At the r2SCAN+rVV10 level, C12H26Br2CaN6O8 (P-1, triclinic) shows a number of electrons in occupied 2p states per C atom of 2.6, a mean energy of the filled carbon 2p states measured from the valence band edge of -5.46 eV, a number of electrons in occupied 2p states per O atom of 4.9, a mean energy of the filled oxygen 2p states measured from the valence band edge of -4.02 eV, a number of electrons in occupied 2p states per N atom of 3.7 and a mean energy of the filled nitrogen 2p states measured from the valence band edge of -5.87 eV.

According to r²SCAN, Zn3MgY (Cmcm, orthorhombic) has a N_4d(EF) of Y in states/(eV·Y atom) of 1.07 and a N_3d(EF) of Zn in states/(eV·Zn atom) of 0.010.

According to r2SCAN+rVV10, C14H17ClO3S (P2_1, monoclinic) has a volume per atom of 10 Å3/atom.

According to HSE06, C14H14Zr (Cc) has a theoretical direct band gap of 4.31 eV and a theoretical band gap in the presence of spin-orbit coupling of 4.30 eV.

At the r2SCAN+rVV10 shifted to the HSE06 gap level, KGaPaCl6 (P-31c) shows a RI at 589 nm (polarization ⊥ c) of 1.74 and a real part of the refractive index for E ∥ c at 589 nm of 1.69.

At the r2SCAN+rVV10 level, RhAuBi6 (R-3) shows a spectral extent of optical hyperbolicity of 0.00 eV and an average imaginary part of the interband relative permittivity (800–2500 nm) of 71.

According to r²SCAN, Nb2Sc2C3 (C2/m, monoclinic) has a R at λ = 450 nm of 40 %, a R at λ = 550 nm of 37 %, a R at λ = 633 nm of 39 % and a R at λ = 650 nm of 40 %.

At the r2SCAN+rVV10 level, PbGeI4 (C2/m, monoclinic) shows a hole effective mass at 7° from the normal to the bc plane of 1.1 m_0, an effective hole mass parallel to b of 1.1 m_0 and a valence-band hole effective mass at an angle of 7° to c of 1.8 m_0.

At the r²SCAN level, FrBiF6 (R-3) shows an in-plane electron effective mass m*ab of 1.1 m_0 and a me* along c of 1.6 m_0.

According to r²SCAN, ZnCa2Ge3 (P6_3/mmc, hexagonal) has a shear modulus of 37.4 GPa, a tensile modulus of 91.7 GPa, a ν of 0.23, a mass per unit volume of 4.52 g cm⁻³, a K of 53.1 GPa and an AU of 0.32.

According to r2SCAN+rVV10 shifted to the HSE06 gap, AgTlTeO3 (Iba2, orthorhombic) has a refractive index in the long-wavelength limit of 2.30, an optical permittivity ε_opt of 5.31, an index of refraction n for 589 nm light of 2.43, an optical anisotropy Δn in the long-wavelength limit of 0.048, a refractive-index anisotropy at 589 nm of 0.062 and an Abbe no. of 13.

At the r2SCAN+rVV10 level, K2CuAuBr6 (I4/mmm) shows an in-plane electron effective mass m*ab of 0.17 m_0.

According to r²SCAN, Cs3K2TlF6 (C2/m) has a me* along c of 0.52 m_0, an electron effective mass along b of 0.81 m_0 and an electron effective mass perpendicular to the bc plane of 7.6 m_0.

At the r²SCAN level, SnNi9Ge2 (P4/mmm, tetragonal) shows an imaginary dielectric function ε2 (interband only) at 3 eV of 8.7 and an imaginary dielectric function ε2 (interband only) at 5 eV of 9.0.

According to r2SCAN+rVV10, IrO9Se3 (Cc, monoclinic) has a Curie temperature of 59 K, a magnetic transition temperature from mean-field theory (MFT) of 114 K, a Curie–Weiss temperature of 114 K, a bandwidth of the spin-wave dispersion of 107 meV, a spin wave stiffness D of 196 meV Å² and an Aex of 0.44 pJ/m.

According to r²SCAN, AuAg14Te (Amm2, orthorhombic) has a number of electrons in occupied 5p states per Te atom of 4.5 and a tellurium 5p band centre (filled states only, Fermi level at zero) of -4.50 eV.

According to r2SCAN + spin-orbit coupling, Zn3CdSe4 (P-43m, cubic) has a split-off energy Δso of 0.37 eV, a valence-band spin-splitting energy of 0.00 meV and a SOC-induced conduction-band spin splitting of 0.00 meV.

According to r²SCAN, ReCs3F8 (P6_3mc, hexagonal) has an E above hull of 0.0 meV atom⁻¹, a cohesive energy of 4.18 eV per atom, a mass per unit volume of 5.09 g cm⁻³ and a formation energy per atom including spin-orbit coupling of -2.793 eV per atom.

According to r2SCAN+rVV10, La3GaN (Pm-3m) (remark: metallic, and in good metals electrons carry most of the heat) has a K/μ of 1.58, a longitudinal elastic wave velocity (vl) of 4.54 km/s, a speed of sound (transverse waves) of 2.66 km/s, a Debye sound velocity vD of 2.95 km/s, a Debye temperature TD of 297 K and a minimum phonon thermal conductivity of 0.63 W/mK.

According to r²SCAN, InAu2RhBa8 (P2/m, monoclinic) has a (ρλ)_max (worst transport axis) of 52.5 ×10⁻¹⁶ Ω m².

According to r2SCAN+U, NpCaKCl6 (P-31c, trigonal) has a volume per atom of 33 Å3/atom.

At the r²SCAN level, AuCuIrMg3Y3 (P-6, hexagonal) shows a copper electric field gradient (Vzz) of 0.78 ×10²¹ V/m², a ηQ(Cu) of 0.00, a Cu NQCC (absolute value) of 4.14 MHz and a highest NQR transition frequency for Cu of 2.07 MHz.

According to r²SCAN, PtIr3Rh3 (R-3, rhombohedral) has an average Bader charge of Rh of 0.10 e, an average Bader charge of Ir of -0.02 e and an average Bader charge of Pt of -0.23 e.

According to r2SCAN shifted to the HSE06 gap, Na2Cd(SO4)2·2H2O (P2_1/c, monoclinic) has a refractive index at 21° from [001] at a wavelength of 589 nm of 1.57, a n (E ∥ b, λ = 589 nm) of 1.58 and an index of refraction at 38° to the a-axis for a wavelength of 589 nm of 1.60.

According to r2SCAN+U, URb2CsBr6 (P2_1/c, monoclinic) has a magnitude of ms(U) with SOC of 2.68 μB and a spin contribution to the total magnetic moment with SOC of 2.90 μB per formula unit.

According to r²SCAN, Li2TlBi3S6 (C2/m) has an average Bader charge of Li of 0.91 e, an average Bader charge of Tl of 0.60 e, an average Bader charge of Bi of 1.34 e and an average Bader charge of S of -1.07 e.

At the r²SCAN level, FeCo3 (P4/mmm) shows a real dielectric function ε1(633 nm) of -8.8 and an imaginary permittivity ε″ at 633 nm of 23.

According to r2SCAN+rVV10, LiTlY2Cl8 (P2/m) has a volume per atom of 28 Å3/atom.

According to r²SCAN, Bi2Al4O9 (Pbam) has a number of electrons in occupied 6s states per Bi atom of 1.7, a mean energy of the filled bismuth 6s states measured from the valence band edge of -7.96 eV, a number of electrons in occupied 6p states per Bi atom of 1.4, a mean energy of the filled bismuth 6p states measured from the valence band edge of -3.43 eV, a number of electrons in occupied 3p states per Al atom of 0.7 and a mean energy of the filled aluminum 3p states measured from the valence band edge of -3.72 eV.

At the r²SCAN level, CdNi4Tb (F-43m, cubic) shows an average Bader volume of Tb of 14.9 Å³, an average Bader volume of Ni of 13.2 Å³ and an average Bader volume of Cd of 16.8 Å³.

According to r²SCAN, Ca8N4S (F-43m) has a number of interstitial electrons per formula unit of 0.95.

According to r²SCAN, BiKP4O12 (P2_1/c, monoclinic) has a volume per atom of 14 Å3/atom. In experiments on it, the volume is 13.50 Å³/atom (diffraction).